Ta2W2Co2PbSn (Pmma, No. 51) by DFT (r2SCAN) => largest atomic moment 1.33 μB, magnetisation 0.00 T, size of the spin polarisation at Fermi level 0.00 %, lead of parallel spins over the best other order -6 meV per magnetic atom
GaAl3Te6 (P1), (010) surface by r2SCAN+rVV10 => surface energy 0.42 J/m²
Yb6Nb13C18 (R-3), interstitial H by DFT (r2SCAN) => binding energy of one added H atom 1.59 eV, volume that one added H atom takes up 0.3 Å³, change of the cell's net moment with one H atom added 0.00 μB
La3Mg4Cd4Hf2Ta3O24 (P1, No. 1) by HSEsol => computed least direct gap 4.82 eV, density 7.75 g/cm³, energy above competing phases 58 meV/atom
LaLuO3 (Ibca) by hybrid DFT (HSE06) => computed band gap 5.03 eV [experiment: LaLuO3 (Pnma): optical gap = 5.6 eV (at an unstated temperature, on a single crystal)]
PbTa7O19 (C2) by DFT (r2SCAN) => energy of formation -2.90 eV per atom
RhBi4 (Im-3m, No. 229) by DFT (r2SCAN) => net moment 0.00 μB per atom
K2PbOTe (P-1, No. 2) by DFT (r2SCAN) => volume 34.7 Å³ per atom
SrCaSi2P4 (I-4) by HSEsol => computed band gap 1.94 eV
AgCuZnSiS4 (I-4) by r2SCAN+rVV10 => net moment 0.00 μB per atom
Ag3Al2Si3BO12 (Cc, No. 9) by hybrid DFT (HSE06) => computed band gap 4.11 eV
ThGe (P6_3/mmc, No. 194) by DFT (r2SCAN) => density 8.72 g/cm³, energy above competing phases 170 meV/atom, cohesive energy 5.65 eV/atom, states at Fermi level 0.29 per eV per atom [experiment: ThGe (Fm-3m): density = 9.17 g/cm³ (theoretical)]
2H-MoS2 by rev-vdW-DF2 => density 4.91 g/cm³, energy above competing phases 5 meV/atom [experiment: density = 5.06 g/cm³ (molybdenite)]
Ba2SrIn2Se6 (201) surface (C2/m, No. 12) by r2SCAN+rVV10 => ionization potential 5.50 eV
NaNiVO4 (P4_122, No. 91) by DFT (r2SCAN) => volume 10.7 Å³ per atom
Li3Cd4SbTe8 (P-4, No. 81) by hybrid DFT (HSE06) => computed band gap 0.41 eV
LiAlO2 (P4_12_12, No. 92), neutral vacancy on the oxygen sublattice by DFT (r2SCAN) => change of the net moment by a vacancy 0.00 μB
K6Pd3Br4Cl8 (Amm2) by r2SCAN+rVV10 => computed band gap 1.37 eV
Ti2SnO6 (C2/c, No. 15) by G0W0 with the Bethe-Salpeter equation (from r2SCAN) => computed optical gap by G0W0 and the Bethe-Salpeter equation 3.77 eV, energy of the lowest direct exciton by G0W0 and the Bethe-Salpeter equation 3.81 eV, computed binding energy of the exciton that the optical gap counts 0.64 eV
Ra2Ba2O(O2)3 (P2/m) by r2SCAN+rVV10 => net moment 0.00 μB per atom
Mo3OTe3 (R-3, No. 148) by DFT (r2SCAN) => energy of formation -0.52 eV per atom
Na2Al2Si2Te2Se5S (P-1, No. 2) by the study of doping limits (r2SCAN+rVV10, against HSE06's band edges) => n-type doping limit below the conduction-band bottom 1.14 eV
W3SbSe5 (Cm, No. 8) by r2SCAN+rVV10 => energy of formation -0.38 eV per atom
ScCoPt5Sn (P4/mmm) by DFT (r2SCAN) => lead of parallel spins over the best other order -32 meV per magnetic atom